First-principles data

Calculations on PdPtTe2 (C2/m) with PET-OMAD-S (machine-learned potential) yield a modulus of rigidity (Hill average) of 13.81 GPa and a Young's modulus (Voigt–Reuss–Hill average) of 38.97 GPa.
In the lab, ZrO2 (P21/c) shows a = 5.145, b = 5.208 Å (monoclinic (baddeleyite), on the paper's own axes) and a density of 5.89 g/cm³ (monoclinic, 298 K). Calculations on monoclinic ZrO₂ (P2₁/c) with r2SCAN meta-GGA yield a unit-cell edge length a of 5.156 angstrom, a lattice parameter b of 5.229 angstrom, a c of 5.332 angstrom, a density ρ of 5.770 g/cm3, an average nearest-neighbour interatomic distance of 2.089 angstrom and an interaxial angle β in the conventional cell of 99.38 deg.
With DFT (PBEsol), we obtain for monoclinic CoPtGeSi (P2₁) a theoretical bandgap energy of 0.0 eV.
With PBE+D3(BJ), we obtain for orthorhombic SrHfTe₆ (Amm2) a density of states N(E) averaged over approximately EF ± 0.2 eV of 0.353 states/eV per atom.
With DFT (PBEsol), we obtain for monoclinic TiW₄(001) (C2/m) (8.2 Å thick film) a density of states N(E) averaged over approximately EF ± 0.2 eV of 0.943 states/eV per atom.
Calculations on cubic ordered AlAs₀.₂₅P₀.₇₅ (P4̄3m) with DFT (PBEsol) yield a K0 of 83 GPa.
Calculations on a neutral Au vacancy in Au2Bi (Fd-3m) (24-atom cell) with r2SCAN meta-GGA yield a mean outward displacement of first-shell atoms from the defect site of -0.081 angstrom and a displacement d_max of the most displaced host atom of 0.221 angstrom.
With DFT (PBE), we obtain for tetragonal CrNbO₄(110) (I4₁md) (4.7 Å thick film) a largest on-site spin moment of 2.275 Bohr magnetons.
With DFT (PBE), we obtain for rhombohedral HfTaC₂(112̄0) (R3̄m) (6.4 Å thick film) a work function φ of 3.7 eV.
Measurements on LiGaO2 (Pna21) find a volume of 10.75 Å³/atom (diffraction). With SevenNet-l3i5 (machine-learned potential), we obtain for α-LiGaO₂ a volume of 9 Å³/atom.
Calculations on neutral rhenium on the molybdenum site (site 1 of 3) in orthorhombic Mo₃ReS₈ (Pmm2) (24-atom supercell, referenced to the pure elements) with SevenNet-0 (machine-learned potential) (remark: doubtful: it includes the strain energy of another functional's geometry) yield a defect formation enthalpy ΔHf of 1.2 eV.
With r2SCAN meta-GGA, we obtain for a neutral Al vacancy (next to 8 Al and 4 Ta) in Ta3Al5 (P4/mmm) (32-atom cell) a mean outward displacement of first-shell atoms from the defect site of -0.023 angstrom and a displacement d_max of the most displaced host atom of 0.058 angstrom.
Calculations on the (010) surface of RuGeO4 (Cmmm) (6.3 Å film) with r2SCAN meta-GGA (remark: doubtful: it includes the strain energy of another functional's geometry) yield a surface energy σ of 1.3 J m⁻².
Calculations on a neutral Ti vacancy (3-fold site) in Ti8C5 (R-3m) (26-atom cell, Ti-rich) with DFT (PBE) (remark: doubtful: it includes the strain energy of another functional's geometry) yield a defect formation enthalpy ΔHf of 4.6 eV.
With DFT (PBE), we obtain for a sheet of HfSnSe2Te2 a density of states N(E) averaged over approximately EF ± 0.4 eV of 0.274 states/eV per atom.
With DFT (PBE), we obtain for a two-dimensional crystal of ordered GeTe₀.₅Se₀.₅ an electron affinity of 3.4 eV.
With DFT (PBE), we obtain for the (110) surface of In (Fm-3m) (6.8 Å film) (remark: doubtful) a density of states N(E) averaged over approximately EF ± 0.2 eV of 0.626 states/eV per atom.
With DFT (PBEsol), we obtain for a neutral Co interstitial in Co3NiSi8 (Cmmm) (24-atom cell, from the pure elements) a defect formation enthalpy ΔHf of -0.2 eV.
Calculations on a neutral Ge vacancy (site 3 of 3) in Ge3Si11 (Cm) (56-atom cell, Ge-rich) with LAK (remark: doubtful: it includes the strain energy of another functional's geometry) yield a defect formation enthalpy ΔHf of 4.2 eV.
Calculations on neutral hydrogen in an interstitial position in rock-salt MgO (32-atom supercell) with HSE06@PBE yield a theoretical E_gap (HOMO-LUMO) of 2.464 eV, a total spin moment per cell of 1 Bohr magnetons and a largest on-site spin moment of 0.191 Bohr magnetons.
With DFT-LDA, we obtain for a (110) film of CoTi (about 8 Å thick) a total magnetic moment per atom of 0.0 μB per atom.
Calculations on rhombohedral SbAsI₆ (R3) with DFT (PBEsol) (remark: doubtful: it includes the strain energy of another functional's geometry) yield an alloy formation enthalpy from the R3̄ parent compounds SbI₃ and AsI₃ of 3.476 meV/atom.
Calculations on the (001) surface of rock-salt HfN (Fm-3m) (6.7 Å film) with DFT (PBE) yield a density of states N(E) averaged over approximately EF ± 0.2 eV of 0.307 states/eV per atom.
With PET-OMat-S (machine-learned potential), we obtain for Se substituting for S (next to 1 Hf and 2 Pt) in HfPtS2Te2 (Pm) (1 in 8) (remark: doubtful: it includes the strain energy of another functional's geometry) a ΔE_sub of 0.0 eV.